Relaxed structures from a DFT study of Pb on Li's site in LiNbO3 (R3c)

They can include metastable forms and reference structures, such as a clean host or a free molecule. Learned potentials proposed many of the starting structures, and made any amorphous part.

A periodic cell (Li15Nb16O48Pb, charge +3), relaxed in HSE06:
80
Lattice="-5.1376 -8.8986 0 -10.2753 0 0 -5.1376 -2.9662 -9.2559" pbc="T T T"
Li -12.783 -7.384 -9.253
Li -7.76 -7.374 -9.254
Nb -17.817 -10.322 -8.545
Nb -12.968 -10.267 -8.542
Nb -15.444 -6.097 -8.539
Nb -10.273 -5.928 -8.501
O -9.316 -10.641 -7.754
O -14.82 -4.41 -7.753
O -11.92 -6.164 -7.654
O -6.784 -6.156 -7.652
O -6.678 -2.754 -7.75
O -14.512 -10.569 -7.623
O -17.301 -8.841 -7.619
O -12.215 -8.846 -7.646
O -14.422 -7.291 -7.619
O -9.257 -7.24 -7.65
O -9.648 -4.397 -7.648
O -11.824 -2.791 -7.647
Li -10.252 -8.91 -7.019
Li -12.858 -4.457 -7.021
Li -7.705 -4.428 -7.018
Li -15.409 -8.9 -6.814
Nb -12.836 -7.402 -6.189
Nb -7.717 -7.411 -6.189
Nb -10.272 -2.972 -6.189
Nb -5.138 -2.963 -6.174
O -10.908 -10.332 -5.366
O -8.71 -8.736 -5.353
O -6.144 -4.28 -5.361
O -13.772 -3.18 -5.357
O -16.042 -10.352 -5.329
O -13.841 -8.717 -5.33
O -16.359 -7.625 -5.321
O -11.192 -7.612 -5.312
O -13.492 -5.886 -5.349
O -8.358 -5.877 -5.32
O -11.279 -4.302 -5.322
O -8.631 -3.17 -5.343
Li -17.969 -10.373 -4.678
Li -12.848 -10.371 -4.682
Li -15.412 -5.939 -4.678
Li -10.272 -5.929 -4.686
Nb -15.408 -8.894 -3.895
Nb -10.302 -8.851 -3.94
Nb -7.728 -4.492 -3.942
Nb -12.788 -4.443 -3.944
O -11.886 -9.125 -3.044
O -6.759 -9.12 -3.001
O -14.787 -7.386 -2.993
O -9.632 -7.369 -3.011
O -11.841 -5.767 -3.009
O -6.706 -5.73 -3.037
O -9.349 -4.66 -3.012
O -4.211 -4.658 -3.05
O -12.233 -2.94 -3.041
O -7.055 -2.922 -3.05
O -9.277 -1.296 -2.993
O -4.141 -1.321 -3.047
Li -5.133 -2.965 -2.359
Li -12.862 -7.475 -2.34
Li -7.639 -7.408 -2.343
Li -10.316 -2.912 -2.339
Nb -10.275 -5.925 -1.663
Nb -5.046 -5.793 -1.676
Nb -7.637 -1.629 -1.678
Nb -2.73 -1.467 -1.677
O -13.435 -8.848 -0.781
O -6.169 -7.216 -0.784
O -11.221 -1.733 -0.779
O -8.337 -8.868 -0.704
O -11.273 -7.243 -0.714
O -13.793 -6.141 -0.694
O -8.645 -6.138 -0.705
O -10.912 -4.409 -0.714
O -5.775 -4.391 -0.72
O -8.7 -2.782 -0.702
O -3.591 -2.802 -0.723
O -6.058 -1.701 -0.714
Pb -15.41 -8.898 -0.104
Li -5.141 -0.06 -0.001

A periodic cell (Li15Nb16O48Pb, charge +2, net moment 1 μB), relaxed in HSE06 with forces of up to 0.15 eV/Å left:
80
Lattice="-5.1376 -8.8986 0 -10.2753 0 0 -5.1376 -2.9662 -9.2559" pbc="T T T"
Li -12.81 -7.392 -9.235
Li -7.739 -7.393 -9.238
Li -10.272 -3.001 -9.239
Nb -17.846 -10.34 -8.512
Nb -12.937 -10.285 -8.511
Nb -15.444 -6.064 -8.509
Nb -10.273 -5.93 -8.479
O -9.291 -10.633 -7.716
O -14.828 -4.436 -7.713
O -6.7 -2.737 -7.712
O -14.52 -10.57 -7.614
O -17.298 -8.837 -7.608
O -12.215 -8.841 -7.615
O -14.418 -7.296 -7.61
O -9.267 -7.25 -7.629
O -11.923 -6.153 -7.633
O -6.788 -6.162 -7.62
O -9.637 -4.401 -7.627
O -11.821 -2.796 -7.616
Li -10.253 -8.926 -6.993
Li -12.871 -4.45 -6.995
Li -7.691 -4.423 -6.992
Li -15.408 -8.902 -6.843
Nb -12.841 -7.41 -6.179
Nb -7.709 -7.412 -6.18
Nb -10.276 -2.967 -6.181
Nb -5.138 -2.964 -6.216
O -10.888 -10.326 -5.381
O -6.16 -4.266 -5.376
O -13.778 -3.202 -5.371
O -16.044 -10.353 -5.299
O -13.841 -8.719 -5.301
O -8.698 -8.744 -5.337
O -16.36 -7.624 -5.29
O -11.197 -7.608 -5.303
O -13.504 -5.895 -5.334
O -8.361 -5.884 -5.313
O -11.273 -4.3 -5.313
O -8.632 -3.156 -5.328
Li -12.806 -10.365 -4.67
Li -5.167 -5.905 -4.664
Li -12.845 -1.516 -4.664
Li -10.272 -5.929 -4.649
Nb -15.408 -8.895 -3.87
Nb -10.281 -8.857 -3.938
Nb -12.802 -4.46 -3.94
Nb -7.734 -4.473 -3.939
O -11.884 -9.146 -3.07
O -6.691 -5.719 -3.063
O -12.252 -2.934 -3.065
O -6.75 -9.12 -2.953
O -9.626 -7.379 -3.006
O -11.851 -5.769 -3.006
O -9.346 -4.653 -3.01
O -4.219 -4.648 -3.048
O -7.042 -2.922 -3.047
O -4.146 -1.334 -3.045
O -14.79 -7.398 -2.943
O -9.284 -1.291 -2.945
Li -12.836 -7.477 -2.33
Li -7.652 -7.389 -2.33
Li -5.134 -2.967 -2.347
Li -10.327 -2.935 -2.326
Nb -7.606 -1.616 -1.65
Nb -10.274 -5.929 -1.622
Nb -5.074 -5.775 -1.648
Nb -2.735 -1.501 -1.648
O -13.252 -8.835 -0.772
O -6.273 -7.065 -0.773
O -11.302 -1.899 -0.766
O -8.324 -8.883 -0.684
O -11.243 -7.233 -0.682
O -13.813 -6.146 -0.672
O -8.668 -6.117 -0.673
O -10.918 -4.442 -0.683
O -5.792 -4.357 -0.708
O -8.695 -2.764 -0.68
O -3.611 -2.836 -0.71
O -6.019 -1.708 -0.703
Pb -15.41 -8.897 -0.291

A periodic cell (Li15Nb16O48Pb, charge +1), relaxed in HSE06 with forces of up to 0.18 eV/Å left:
80
Lattice="-5.1376 -8.8986 0 -10.2753 0 0 -5.1376 -2.9662 -9.2559" pbc="T T T"
Li -12.825 -7.382 -9.236
Li -7.739 -7.411 -9.238
Li -10.257 -2.994 -9.242
Nb -17.867 -10.354 -8.511
Nb -12.917 -10.292 -8.51
Nb -15.446 -6.042 -8.51
Nb -10.273 -5.931 -8.483
O -9.268 -10.627 -7.677
O -14.837 -4.459 -7.675
O -6.718 -2.72 -7.676
O -14.522 -10.569 -7.627
O -17.298 -8.836 -7.621
O -12.209 -8.838 -7.602
O -14.416 -7.296 -7.622
O -9.276 -7.259 -7.628
O -6.793 -6.16 -7.607
O -11.926 -6.141 -7.633
O -9.626 -4.404 -7.628
O -11.823 -2.803 -7.605
Li -10.251 -8.93 -6.977
Li -12.878 -4.451 -6.98
Li -7.687 -4.419 -6.978
Li -15.408 -8.901 -6.875
Nb -12.842 -7.413 -6.188
Nb -7.705 -7.41 -6.188
Nb -10.278 -2.963 -6.191
Nb -5.136 -2.965 -6.227
O -10.879 -10.323 -5.386
O -6.169 -4.259 -5.382
O -13.781 -3.213 -5.376
O -16.045 -10.35 -5.3
O -13.842 -8.722 -5.301
O -8.692 -8.747 -5.338
O -16.358 -7.624 -5.29
O -11.201 -7.604 -5.305
O -13.511 -5.897 -5.335
O -8.362 -5.889 -5.316
O -11.268 -4.296 -5.315
O -8.632 -3.148 -5.33
Li -12.793 -10.362 -4.665
Li -5.176 -5.894 -4.66
Li -12.85 -1.529 -4.659
Li -10.272 -5.927 -4.636
Nb -15.408 -8.896 -3.877
Nb -10.26 -8.873 -3.937
Nb -12.825 -4.471 -3.937
Nb -7.732 -4.447 -3.936
O -11.884 -9.15 -3.096
O -6.687 -5.718 -3.09
O -12.254 -2.932 -3.09
O -9.614 -7.388 -3.012
O -11.863 -5.776 -3.014
O -9.345 -4.638 -3.018
O -4.227 -4.641 -3.045
O -7.034 -2.919 -3.046
O -4.148 -1.343 -3.043
O -6.742 -9.127 -2.947
O -14.799 -7.4 -2.939
O -9.28 -1.283 -2.941
Li -12.829 -7.472 -2.333
Li -7.66 -7.388 -2.33
Li -5.135 -2.968 -2.337
Li -10.324 -2.944 -2.328
Nb -10.273 -5.931 -1.602
Nb -5.123 -5.778 -1.633
Nb -7.582 -1.571 -1.635
Nb -2.709 -1.545 -1.633
O -13.126 -8.828 -0.775
O -6.342 -6.959 -0.771
O -11.357 -2.013 -0.766
O -8.294 -8.902 -0.682
O -11.212 -7.228 -0.663
O -13.843 -6.163 -0.67
O -8.686 -6.089 -0.654
O -10.93 -4.475 -0.66
O -5.803 -4.326 -0.712
O -3.63 -2.862 -0.711
O -8.695 -2.729 -0.677
O -5.986 -1.717 -0.707
Pb -15.409 -8.897 -0.422

A periodic cell (Li15Nb16O48Pb, charge +3), relaxed in DD-RSH-CAM:
80
Lattice="-5.1376 -8.8986 0 -10.2753 0 0 -5.1376 -2.9662 -9.2559" pbc="T T T"
Nb -17.822 -10.321 -8.547
Nb -12.967 -10.272 -8.544
Nb -15.44 -6.094 -8.542
Nb -10.273 -5.928 -8.503
O -9.311 -10.657 -7.76
O -14.838 -4.406 -7.759
O -6.665 -2.74 -7.756
O -11.905 -6.181 -7.652
O -6.767 -6.173 -7.653
O -14.494 -10.586 -7.621
O -12.238 -8.851 -7.648
O -17.326 -8.848 -7.617
O -14.415 -7.265 -7.617
O -9.249 -7.218 -7.648
O -9.671 -4.401 -7.646
O -11.818 -2.769 -7.649
Li -10.254 -8.907 -7.025
Li -12.855 -4.457 -7.028
Li -7.706 -4.431 -7.024
Li -15.408 -8.9 -6.821
Nb -12.836 -7.403 -6.189
Nb -7.717 -7.411 -6.189
Nb -10.272 -2.972 -6.189
Nb -5.138 -2.963 -6.172
O -10.887 -10.337 -5.361
O -6.15 -4.259 -5.357
O -13.787 -3.196 -5.353
O -16.023 -10.355 -5.33
O -13.848 -8.699 -5.332
O -8.718 -8.713 -5.348
O -16.371 -7.64 -5.324
O -11.206 -7.63 -5.308
O -13.467 -5.891 -5.344
O -8.335 -5.881 -5.315
O -11.286 -4.28 -5.317
O -8.647 -3.189 -5.339
Li -17.969 -10.371 -4.686
Li -12.85 -10.373 -4.69
Li -15.41 -5.94 -4.686
Li -10.273 -5.929 -4.696
Nb -15.408 -8.894 -3.897
Nb -10.303 -8.851 -3.936
Nb -7.727 -4.493 -3.938
Nb -12.788 -4.442 -3.939
O -11.875 -9.139 -3.041
O -6.747 -9.132 -3.004
O -14.804 -7.391 -2.996
O -9.657 -7.372 -3.007
O -11.831 -5.743 -3.006
O -6.698 -5.713 -3.034
O -9.334 -4.681 -3.008
O -4.197 -4.677 -3.042
O -12.251 -2.942 -3.038
O -7.08 -2.925 -3.041
O -9.273 -1.279 -2.996
O -4.13 -1.298 -3.04
Li -5.133 -2.965 -2.364
Li -12.866 -7.479 -2.345
Li -7.634 -7.409 -2.348
Li -10.318 -2.907 -2.344
Nb -10.275 -5.925 -1.66
Nb -5.045 -5.802 -1.674
Nb -7.644 -1.625 -1.676
Nb -2.723 -1.463 -1.676
O -13.445 -8.855 -0.776
O -6.159 -7.22 -0.779
O -11.223 -1.722 -0.775
O -8.32 -8.871 -0.706
O -11.286 -7.222 -0.712
O -13.803 -6.154 -0.696
O -8.656 -6.16 -0.704
O -10.887 -4.408 -0.712
O -5.751 -4.4 -0.717
O -8.706 -2.767 -0.704
O -3.594 -2.777 -0.72
O -6.077 -1.717 -0.712
Pb -15.41 -8.898 -0.094
Li -7.639 -4.419 -0.005
Li -2.624 -4.402 -0.005
Li -5.145 -0.064 -0.009

A periodic cell (Li15Nb16O48Pb, charge +2, net moment 1 μB), relaxed in DD-RSH-CAM:
80
Lattice="-5.1376 -8.8986 0 -10.2753 0 0 -5.1376 -2.9662 -9.2559" pbc="T T T"
Li -12.804 -7.394 -9.242
Li -7.74 -7.387 -9.245
Li -10.277 -3.005 -9.247
Nb -17.851 -10.341 -8.517
Nb -12.936 -10.288 -8.515
Nb -15.442 -6.06 -8.514
Nb -10.273 -5.93 -8.482
O -9.285 -10.653 -7.72
O -14.849 -4.432 -7.717
O -6.686 -2.721 -7.716
O -14.502 -10.586 -7.614
O -17.322 -8.845 -7.609
O -12.238 -8.846 -7.616
O -14.413 -7.271 -7.61
O -9.259 -7.229 -7.627
O -11.908 -6.17 -7.632
O -6.772 -6.179 -7.621
O -9.66 -4.406 -7.626
O -11.814 -2.774 -7.618
Li -10.254 -8.924 -6.997
Li -12.87 -4.45 -7
Li -7.692 -4.424 -6.997
Li -15.408 -8.901 -6.852
Nb -12.843 -7.41 -6.18
Nb -7.708 -7.413 -6.18
Nb -10.274 -2.965 -6.182
Nb -5.137 -2.965 -6.21
O -10.869 -10.332 -5.376
O -6.165 -4.247 -5.372
O -13.792 -3.216 -5.367
O -16.024 -10.356 -5.302
O -13.848 -8.701 -5.304
O -8.708 -8.721 -5.333
O -16.372 -7.64 -5.293
O -11.211 -7.626 -5.3
O -13.479 -5.898 -5.329
O -8.338 -5.888 -5.309
O -11.281 -4.279 -5.309
O -8.647 -3.177 -5.324
Li -12.808 -10.365 -4.675
Li -10.273 -5.929 -4.658
Li -5.165 -5.906 -4.67
Li -12.845 -1.514 -4.67
Nb -15.409 -8.896 -3.874
Nb -10.282 -8.86 -3.934
Nb -12.804 -4.457 -3.935
Nb -7.731 -4.473 -3.935
O -11.872 -9.16 -3.066
O -6.684 -5.702 -3.059
O -12.27 -2.937 -3.061
O -6.736 -9.133 -2.957
O -9.651 -7.383 -3.003
O -11.842 -5.746 -3.003
O -9.33 -4.672 -3.006
O -4.207 -4.669 -3.037
O -7.067 -2.923 -3.037
O -9.279 -1.273 -2.95
O -4.134 -1.313 -3.035
O -14.809 -7.403 -2.949
Li -5.135 -2.967 -2.354
Li -12.842 -7.481 -2.331
Li -7.646 -7.391 -2.331
Li -10.328 -2.929 -2.328
Nb -10.274 -5.928 -1.616
Nb -5.076 -5.785 -1.648
Nb -7.612 -1.608 -1.65
Nb -2.724 -1.499 -1.648
O -13.262 -8.84 -0.768
O -6.264 -7.072 -0.767
O -11.301 -1.888 -0.761
O -8.306 -8.891 -0.685
O -11.26 -7.212 -0.681
O -13.828 -6.159 -0.675
O -8.678 -6.142 -0.672
O -10.892 -4.438 -0.681
O -5.766 -4.367 -0.706
O -3.615 -2.809 -0.708
O -8.698 -2.744 -0.683
O -6.039 -1.725 -0.702
Pb -15.409 -8.898 -0.284

A periodic cell (Li15Nb16O48Pb, charge +1), relaxed in DD-RSH-CAM:
80
Lattice="-5.1376 -8.8986 0 -10.2753 0 0 -5.1376 -2.9662 -9.2559" pbc="T T T"
Li -12.823 -7.385 -9.244
Li -7.737 -7.408 -9.245
Li -10.26 -2.993 -9.249
Nb -17.869 -10.358 -8.513
Nb -12.913 -10.292 -8.512
Nb -15.449 -6.038 -8.512
Nb -10.273 -5.931 -8.483
O -9.255 -10.643 -7.673
O -14.858 -4.462 -7.673
O -6.71 -2.7 -7.673
O -14.505 -10.585 -7.627
O -17.321 -8.843 -7.622
O -12.232 -8.839 -7.603
O -14.411 -7.273 -7.622
O -9.267 -7.238 -7.625
O -11.911 -6.16 -7.63
O -6.781 -6.179 -7.608
O -9.649 -4.407 -7.625
O -11.812 -2.783 -7.606
Li -10.25 -8.927 -6.979
Li -12.876 -4.452 -6.982
Li -7.69 -4.418 -6.981
Li -15.408 -8.901 -6.887
Nb -12.842 -7.414 -6.188
Nb -7.705 -7.409 -6.189
Nb -10.279 -2.964 -6.191
Nb -5.137 -2.965 -6.229
O -10.86 -10.329 -5.381
O -6.174 -4.239 -5.378
O -13.795 -3.227 -5.372
O -16.024 -10.354 -5.303
O -13.849 -8.701 -5.304
O -8.703 -8.725 -5.334
O -16.371 -7.641 -5.293
O -11.214 -7.623 -5.305
O -13.485 -5.9 -5.332
O -8.34 -5.893 -5.315
O -11.277 -4.275 -5.314
O -8.646 -3.17 -5.327
Li -12.794 -10.36 -4.669
Li -5.176 -5.896 -4.665
Li -12.848 -1.529 -4.665
Li -10.273 -5.928 -4.646
Nb -15.409 -8.896 -3.88
Nb -10.26 -8.874 -3.935
Nb -12.827 -4.469 -3.936
Nb -7.73 -4.447 -3.936
O -11.87 -9.166 -3.091
O -6.68 -5.697 -3.086
O -12.275 -2.936 -3.086
O -6.731 -9.143 -2.953
O -9.638 -7.39 -3.011
O -11.853 -5.754 -3.013
O -9.331 -4.658 -3.016
O -4.214 -4.659 -3.039
O -7.057 -2.921 -3.04
O -4.138 -1.322 -3.037
O -14.819 -7.401 -2.946
O -9.272 -1.264 -2.948
Li -12.833 -7.473 -2.333
Li -7.657 -7.389 -2.332
Li -5.135 -2.967 -2.341
Li -10.324 -2.94 -2.329
Nb -10.273 -5.93 -1.603
Nb -5.125 -5.783 -1.629
Nb -7.585 -1.566 -1.631
Nb -2.702 -1.544 -1.629
O -13.114 -8.831 -0.773
O -6.346 -6.947 -0.77
O -11.366 -2.022 -0.765
O -8.271 -8.906 -0.681
O -11.229 -7.202 -0.664
O -13.858 -6.181 -0.67
O -8.7 -6.118 -0.655
O -10.899 -4.473 -0.661
O -5.779 -4.332 -0.708
O -3.636 -2.838 -0.707
O -8.703 -2.707 -0.677
O -6.003 -1.735 -0.703
Pb -15.41 -8.897 -0.414
